ordered Ga0.5Al0.5N (P3m1, No. 156) by GGA-PBE → VRH shear modulus G 112.1 GPa, Hill Young's modulus EH 279.5 GPa, elastic tensor component C11 349.0 GPa, elastic tensor component C12 119.8 GPa, elastic tensor component C13 86.26 GPa
Se5 Ta1 V1 (I4mm, No. 107), pressure: 4 GPa by GGA-PBEsol → relative change in volume ΔV/V0 -9.230 %
As4 Si3 (P31c, No. 159) by PET-OMat-S (machine-learned potential) → formation energy 0.11 eV/atom
Ge2 Li2 Mg1 Sn1 (R3m, No. 160), biaxial ε∥ = -0.8%, (0001) plane by GGA-PBE → mean atomic volume 21.2 Å3/atom
Co1 Mn1 Te2 (P-3m1, No. 164) by RPBE (remark: without LO-TO splitting) → top zone-centre optical mode 158 cm⁻¹
Hf1 O4 Sn1, two-dimensional structure by revPBE → CBM depth below vacuum 5.25 eV
InN (F-43m) by PET-OMat-S (machine-learned potential) → formation energy 0.04 eV/atom [experimental value: InN (P63mc): formation enthalpy -4.8 kcal/mol (298 K)]
orthorhombic Cu3AsS4, +1.5% biaxial strain parallel to (001), zero out-of-plane strain by GGA-PBEsol → strain-induced change in total energy 4.467 meV/atom, half-trace of the in-plane stress tensor (compression negative) 2.771 GPa
B1 ScN by DFT-LDA → mean atomic volume 10.9 Å3/atom [experimental value: volume 11.39 Å³/atom (diffraction)]
BAl2AsSb2 (Cm) by HSE06@PBE → calculated VBM–CBM gap 0.89 eV
ordered AgGaS0.5Se1.5 (P3m1, No. 156) by PBE+D3(BJ) → mean atomic volume 24.7 Å3/atom
ordered Hf0.25Ti0.75Si0.75Ge0.25 (Pm, No. 6) by PET-OMAD-S (machine-learned potential) → VRH shear modulus G 86.91 GPa, Hill Young's modulus EH 216.3 GPa
ZrHfSiN (R3m) by GGA-PBEsol → density ρ 8.638 g/cm^3, mean nearest-neighbor separation 2.365 Å, a 3.220 Å, length of lattice vector c 20.03 Å, average nearest-neighbor distance at the 3-coordinate Zr site 2.271 Å
Hf2 N1 (P42/mnm, No. 136), cell parameters taken from Ti2N by GGA-PBEsol → mean nearest-neighbor separation 2.032 Å, average nearest-neighbor distance at the 3-coordinate Hf site 2.062 Å
Fe1 Hf9 Ru4 (P63/mmc, No. 194) by GGA-PBE → mean atomic volume 18.8 Å3/atom
S1 Zn1 (F-43m, No. 216), cell parameters taken from ZnSe by SevenNet-l3i5 (machine-learned potential) (remark: without LO-TO splitting) → top zone-centre optical mode 180 cm⁻¹ [experimental value: unstrained S1 Zn1 (F-43m): highest zone-centre phonon 277.5 cm⁻¹ (16 K, Raman scattering)]
In4 Ni5 Sn1 (Cm, No. 8) by r2SCAN meta-GGA → mean first-shell distance at the Ni site 2.696 Å
ordered InP0.4As0.6 (Imm2, No. 44), biaxial ε∥ = +1%, (010) plane by PET-MAD-S 1.6 (machine-learned potential) → strain-induced change in total energy 1.866 meV/atom, half-trace of the in-plane stress tensor (compression negative) 1.093 GPa
Bi2 Ge1 Te4 (R-3m, No. 166) by GGA-PBEsol → formation energy -0.04 eV/atom [experimental value: formation enthalpy -114 kJ/mol]
Ga2 In1 Lu1 O6 (P-3m1, No. 164), biaxial ε∥ = -1%, (0001) plane by PET-OMat-S (machine-learned potential) → softest optical mode frequency at q = 0 (negative if unstable) 75.47 cm⁻¹
TiCoCuAl (Pmm2) by MACE-MPA-0 (machine-learned potential) → formation energy -0.22 eV/atom
RuWO5 (I4mm) by GGA-PBE → DOS near EF (about ±0.2 eV) 0.557 states/eV per atom, near-EF spin polarization -14.49 %, largest single-site spin moment (m_max) 0.659 Bohr magnetons
ordered Hf0.5Ti0.5OsAs (Amm2, No. 38), biaxial ε∥ = +0.5%, (100) plane by DFT-LDA → distance from As to its farthest first-shell neighbor 2.848 Å, relative change in the (100) interplanar spacing -0.625 %
ordered PdGe0.4Si0.6 (C2/m, No. 12) by r2SCAN meta-GGA → formation energy -0.30 eV/atom